Q: What does SevenNet-l3i5 (machine-learned potential) give for In4SbAs3 (Cmmm, No. 65)?
A: The lowest optical phonon frequency at Γ (imaginary shown as negative) is -45.04 cm^-1.

Task: estimate the TASK result for Ge2SSe (P21/m, No. 11).
Answer: theoretical band gap 1.48 eV
As measured, Ge2SSe (alloy, Pnma) has a band gap of 1.28 eV (optical absorption).

Q: What does PBE+D3(BJ) give for 1T-hafnium disulphide (P-3m1, No. 164) (-1.2% biaxial strain in the (0001) plane)?
A: The lowest optical phonon frequency at Γ (imaginary shown as negative) is 153.9 cm^-1, the mean clamped-ion dielectric constant is 9.455 and the n_avg (long-wavelength limit, mean over directions) is 3.075.
In the lab, unstrained HfS2 (P-3m1) shows an electronic permittivity of 6.2 (in the basal plane) and a refractive index of 2.49.

Task: estimate the r2SCAN+rVV10 result for ZnCd2Hg3S3Te3 (Cm, No. 8) (+1% biaxial strain in the (001) plane).
Answer: atomic volume 29.1 Å³/atom

Q: What does MACE-MPA-0 (machine-learned potential) give for rhombohedral lanthanum gallium oxide (-0.75% biaxial strain in the (0001) plane)?
A: The E_strain is 1.528 meV atom⁻¹ and the average in-plane stress (σxx + σyy)/2 (tensile > 0) is -2.718 GPa.

Q: What does DFT-PBE give for antiperovskite Mn3GaC?
A: The magnetic moment is 0.85 Bohr magnetons per atom.
When it is measured, the saturation moment per atom is 0.6622 μB (powder, in a saturating field, 4.2 K, high-field magnetisation).

Task: estimate the r2SCAN+rVV10 result for TaPtS2Se2 (C2/m, No. 12).
Answer: atomic volume 21.7 Å³/atom

Task: estimate the SevenNet-0 (machine-learned potential) result for Cu2CdO4 (R3m).
Answer: lowest optical phonon frequency at Γ (imaginary shown as negative) -118.8 cm^-1

Task: estimate the DFT-PBEsol result for a two-dimensional structure of SnSb2Te4 (+1.5% uniaxial strain in its plane, at right angles to a shortest lattice vector).
Answer: E_strain 1.219 meV atom⁻¹ and uniaxial stress as force per unit width (positive for tension) 1.156 N/m

Q: What does DFT-PBEsol give for wolframite nickel(II) tungstate (no spin)?
A: The length of lattice vector a is 4.481 Å, the lattice parameter b is 5.548 Å, the c-axis lattice parameter is 4.901 Å, the ρ_calc is 8.356 g/cc and the average nearest-neighbor distance ⟨dNN⟩ is 1.893 Å.
When NiWO4 (monoclinic wolframite, P2/c) is measured, a = 4.599, c = 4.907 Å (diffraction, on the paper's own axes).

Q: What does DFT-r2SCAN give for CuMnO2 (P-1, No. 2) (at 3 GPa)?
A: The atomic volume is 11.2 Å³/atom.
In experiments on CuMnO2 (C2/m) at ambient pressure, the volume is 11.38 Å³/atom (diffraction).

Task: estimate the DFT-PBE result for a two-dimensional structure of lithium aluminum chloride (LiAlCl4).
Answer: ionization potential 7.62 eV

Task: estimate the DFT-PBE result for Ba2Zr2Pt3O8 (I4/mmm, No. 139) (remark: doubtful).
Answer: near-Fermi-level density of states (DOS, window half-width ≈ 0.4 eV) 0.495 states/eV per atom

Task: estimate the r2SCAN+D3(BJ)-ATM result for WMoTe4 (P-6m2, No. 187).
Answer: ΔHf -0.20 eV/atom

Task: estimate the DFT-PBE result for Hg2PF (R3m, No. 160) (at 6 GPa).
Answer: theoretical band gap 0.00 eV

Q: What does DFT-HSE06 give for MgNiTi2O6 (R3, No. 146) (+2% biaxial strain in the (0001) plane, other dimensions held)?
A: The magnetic moment is 0.20 Bohr magnetons per atom.

Task: estimate the GFN1-xTB (tight binding) result for Pb8SSe7 (Amm2).
Answer: lowest optical phonon frequency at Γ (imaginary shown as negative) 14.17 cm^-1

Q: What does DFT-PBEsol give for TiZr2O6 (P-3m1, No. 164)?
A: The theoretical band gap is 1.95 eV.

Task: estimate the PW91 result for CsCl-type cobalt monosilicide.
Answer: ΔHf -0.34 eV/atom
When CoSi (P213) is measured, the formation enthalpy is -100 kJ/mol (298 K).

Q: What does PET-OMAD-S (machine-learned potential) give for platinum digermanide (PtGe2) (P6/mmm, No. 191)?
A: The ΔHf is 0.21 eV/atom.

Q: What does MACE-MPA-0 (machine-learned potential) give for HfTiS4 (P21/m, No. 11)?
A: The ΔHf is -1.31 eV/atom.

Task: estimate the DFT-PBE result for BaMg2Bi2 (P-3m1, No. 164) (-3% biaxial strain in the (0001) plane).
Answer: E_strain 14.77 meV atom⁻¹ and average in-plane stress (σxx + σyy)/2 (tensile > 0) -2.303 GPa

Q: What does WC give for titanium monocarbide (TiC) (Fm-3m, No. 225) (on the lattice of HfC)?
A: The theoretical band gap is 0.00 eV.

Task: estimate the PBEsol0 result for CaCdAsCl (P-6m2, No. 187).
Answer: theoretical minimum direct band gap 1.374 eV